Formula & Space group & Case & Method & Remark & Result & experimental value \\
\hline
Mg2Ni & I4/mcm & - & PBEsol & - & polycrystalline shear modulus in the Voigt-Reuss-Hill approximation 32.07 GPa; Young's modulus (Voigt–Reuss–Hill average) 82.85 GPa; second-order elastic constant C11 99.78 GPa; second-order elastic constant C12 64.22 GPa; second-order elastic constant C13 38.29 GPa; second-order elastic constant C33 115.4 GPa & - \\
monoclinic InLuO3 & P21/m, #11 & lattice fixed to that of LuYO3 & WC & - & calculated band gap E_g 1.44 eV & - \\
monoclinic PtCl3I & C2/m, #12 & biaxially strained by -2.4% in the (001) plane & PET-MAD-S 1.6+D3(BJ) (machine-learned potential) & - & frequency of the lowest Γ-point optical mode (negative values denote imaginary frequencies) 53.10 1/cm & - \\
CdCuOS & P4/nmm & +0.75% biaxial strain in the (100) plane & HSE06 & - & density of states N(E) averaged over approximately E_F ± 0.2 eV 0.157 states/eV per atom; elastic strain energy 0.545 meV atom⁻¹; mean in-plane stress (negative in compression) 0.504 GPa & - \\
rhombohedral lithium cyanamide & R-3m, #166 & - & r2SCAN0 & - & mean atomic volume 10.4 A^3/atom & Li2CN2 (I4/mmm): volume 11.78 Å³/atom (diffraction) \\
orthorhombic Sn4Rh4CaSr & Cmmm, #65 & - & rev-vdW-DF2 & - & calculated band gap E_g 0.00 eV & - \\
monoclinic Mg2Cd2SeS3 & C2, #5 & - & HSE06 & - & calculated band gap E_g 2.99 eV & - \\
tetragonal Al4N2PAs & I-4, #82 & - & r2SCAN & without LO-TO splitting & highest phonon wavenumber at q = 0 (without LO–TO splitting) 614 1/cm & - \\
CaAgGe & P63/mmc & - & r2SCAN+SOC & - & enthalpy of formation -0.45 eV atom⁻¹ & - \\
rhombohedral Al3In2P4Sb & R3m, #160 & biaxially strained by +2% in the (11-20) plane & r2SCAN & - & elastic strain energy 8.943 meV atom⁻¹; mean in-plane stress (negative in compression) 2.888 GPa & - \\
Ir2RhAl3 & Cmmm & - & BLYP & - & density of states N(E) averaged over approximately E_F ± 0.2 eV 0.399 states/eV per atom & - \\
CaIrSn3 & I4mm & - & PET-OMat-S (machine-learned potential) & - & frequency of the lowest Γ-point optical mode (negative values denote imaginary frequencies) 36.93 1/cm & - \\